Si<sub>3</sub>P<sub>4</sub> in P6<sub>3</sub>/m (under 3 GPa pressure) was studied in RPBE, where its volume equals 21.3 Å³/atom.

Within HSE06 hybrid DFT, Ga<sub>2</sub>PN in Ima2 (Ima2 ordering) (remark: doubtful: it includes the strain energy of another functional's geometry) is found to have an energy relative to the P-4m2 order of 19.06 meV/atom.

SrAl2Te4 in I422 (on the lattice of BaAl2Te4) was studied in DFT (PBEsol) (remark: without LO-TO splitting), where its top optical phonon equals 340 cm-1.

Within PET-MAD-S 1.6 (machine-learned potential), potassium hexachlorostannate (K<sub>2</sub>SnCl<sub>6</sub>) in Fm-3m (+2.4% uniaxial deformation along [110]) is found to have a volume of 28.1 Å³/atom. When unstrained K2SnCl6 (Fm-3m) is measured, the volume is 27.64 Å³/atom (diffraction).

PbOS in P4/nmm was studied in PBE+D3(BJ), where its lowest optical phonon at the zone centre (negative if imaginary) equals -131.2 cm⁻¹.

Mg<sub>2</sub>Cd<sub>2</sub>SeTe<sub>3</sub> in R3m was studied in PET-MAD-S 1.6 (machine-learned potential), where its lowest optical phonon at the zone centre (negative if imaginary) equals 24.86 cm⁻¹.

Within rev-vdW-DF2, chlorine trifluoride (ClF<sub>3</sub>) in Cmc2<sub>1</sub> (remark: doubtful) is found to have a volume of 15.2 Å³/atom. In the lab, ClF3 (P21/c) shows a volume of 16.09 Å³/atom (diffraction).

GdFeO3-type lanthanum titanium trioxide ((001) in-plane biaxial strain of -0.75%) was studied in DFT (PBEsol), where its lattice constant a equals 5.538 Å, its lattice constant b equals 7.775 Å, its lattice constant c equals 5.554 Å, its density equals 6.520 g/cm³, its mean distance to the nearest neighbour equals 2.081 Å and its shortest distance from O to its first shell of neighbours equals 1.978 Å. In experiments on LaTiO3 (Pnma), a = 5.616, b = 7.915, c = 5.634 Å (diffraction, on the paper's own axes).